Simulation summary

Q: What does mBEEF give for Au4Ti in No. 87 ((110) biaxial strain, ε = +2.4%)?
A: The volume is 16.8 Å³/atom.

Task: estimate the PBEsol result for scandium tantalate (ScTaO4) in No. 109 (lattice parameters set to IrTaO4 values).
Answer: lowest optical phonon at the zone centre (negative if imaginary) 87.37 cm⁻¹, mean electronic relative permittivity 5.264, long-wavelength refractive index (mean over directions) 2.294 and birefringence (extraordinary less ordinary index) 0.062

Q: What does HSE06 give for AgTeTl in No. 62 ((001) biaxial strain, ε = +1.6%)?
A: The calculated band gap is 1.19 eV.

Task: estimate the r2SCAN+D3(BJ)-ATM result for C2FNO in No. 2.
Answer: lowest optical phonon at the zone centre (negative if imaginary) 49.22 cm⁻¹, mean electronic relative permittivity 2.053 and long-wavelength refractive index (mean over directions) 1.433

Q: What does r2SCAN give for CaGe2Ir2 in No. 139?
A: The phonon-limited resistivity at 300 K is 27.5 μΩ cm.

Q: What does PBEsol give for BaMg2S3 in Immm?
A: The bulk modulus is 59 GPa.

Q: What does PET-OMat-S (machine-learned potential) give for Ca4Cd4SiGe3 in I4mm?
A: The formation energy is -0.40 eV/atom.

Q: What does LDA+SOC give for H4PtSr2 in No. 139 ((001) biaxial strain, ε = +2%) (remark: without LO-TO splitting)?
A: The highest zone-center phonon frequency is 2010 cm-1.

Task: estimate the r2SCAN+SOC result for Ta5V in No. 65 ((010) biaxial strain, ε = +1.5%).
Answer: density of states within about 0.2 eV of the Fermi level 1.418 states/eV per atom

Q: What does HSE12 give for BiInTe2 in No. 166 (remark: without LO-TO splitting)?
A: The highest zone-center phonon frequency is 109 cm-1.

Task: estimate the r2SCAN50 result for O3Sr2Zn in No. 62.
Answer: calculated band gap 7.56 eV

Q: What does PBEsol give for CdMgS5Zn3 in No. 160?
A: The lowest optical phonon at the zone centre (negative if imaginary) is 33.34 cm⁻¹, the mean electronic relative permittivity is 5.709, the long-wavelength refractive index (mean over directions) is 2.389 and the birefringence (extraordinary less ordinary index) is -0.014.

Task: estimate the vdW-DF-C09 result for BaTiP2 in R-3m (on the lattice of BaZrP2).
Answer: lowest optical phonon at the zone centre (negative if imaginary) 94.77 cm⁻¹

Q: What does r2SCAN+D4 give for Bi2O6Sr in No. 162?
A: The volume is 15.8 Å³/atom.
In the lab, it shows a volume of 15.77 Å³/atom (diffraction).

Task: estimate the PET-OMAD-S (machine-learned potential) result for CsCl2 in C2/m.
Answer: formation energy -1.43 eV/atom

Task: estimate the HSE06 result for C2InO6Rb in No. 148.
Answer: calculated smallest direct gap 5.854 eV, shear modulus (Hill average) 22.72 GPa, Young's modulus (Hill average) 59.20 GPa, elastic constant C11 114.6 GPa, elastic constant C12 36.26 GPa and elastic constant C13 33.00 GPa